Calculations on Ga2Ru3Ce [No. 191] with r²SCAN yield a largest local moment of 0.87 Bohr magnetons, a μ0M of 0.17 T and an abs(P(EF)) of 50 %.
Calculations on InLiRb2F6 [No. 225] with r²SCAN yield a net spin moment of 0.0 μ_B/atom.
Calculations on ilmenite-type NiMnO3 [R-3] with derived from a Pourbaix diagram (r2SCAN+U, with tabulated energies of ions and oxides) yield a max. ΔG_pbx per Mn atom (pH 0, 1.23 to 1.8 V) of 1.48 eV.
Calculations on Sc2SrF8 [No. 12] with r²SCAN yield a ρ of 4.31 g/cm³, an energy above the convex hull of competing phases of 13 meV atom⁻¹ and an atomization energy per atom of 5.79 eV per atom.